DFT results

According to MS2, LiTaOsPb [F-43m] has a computed VBM–CBM gap of 0.70 eV. According to r2SCAN+rVV10, MoNiAl [Imma] has a computed VBM–CBM gap of 0.00 eV. Measurements on LaIr2 (Fd-3m) find a band gap of 0 eV (a metal, no gap). According to PBEsol+SOC, LaIr2 [Fd-3m] has a computed VBM–CBM gap of 0.00 eV. At the GGA-PBEsol level, Mg3Zn2O5 [C2/m] ((010) plane strained biaxially by +1.5%, remaining dimensions unchanged) shows a computed VBM–CBM gap of 2.30 eV. Measurements on GaP0.75As0.25 (alloy, F-43m) find a band gap of 2.12 eV (300 K, indirect, single-crystal epitaxial film, optical measurement). At the MS2 level, Ga4P3As [P3m1] shows a computed VBM–CBM gap of 1.40 eV. At the HSE level, PdMg5 [P-62m] shows a computed VBM–CBM gap of 0.00 eV. According to HISS+SOC, NaLi2AcP2 [P-3m1] ((0001) plane strained biaxially by -4.5%, remaining dimensions unchanged) has a computed VBM–CBM gap of 1.44 eV. In the lab, unstrained MnGeN2 (Pna21) shows a band gap of 2.5 eV (powder, diffuse reflectance). According to r²SCAN, MnGeN2 [P6_3/mmc] (with the lattice vectors of CoGeN2) has a computed VBM–CBM gap of 0.00 eV. At the DFT-LDA level, YbCo2 [Fd-3m] (+1% biaxial strain in the (001) plane) (remark: 4f levels left out) shows a computed VBM–CBM gap of 0.00 eV. According to BLYP, Ni6Ga4AlSi [I4/mmm] has a computed VBM–CBM gap of 0.00 eV. At the DSH level, BaSr3O4 [Pm-3m] shows a computed VBM–CBM gap of 5.52 eV. According to DFT-LDA, Ba4Ge2SeS7 [P1] has a computed VBM–CBM gap of 2.07 eV.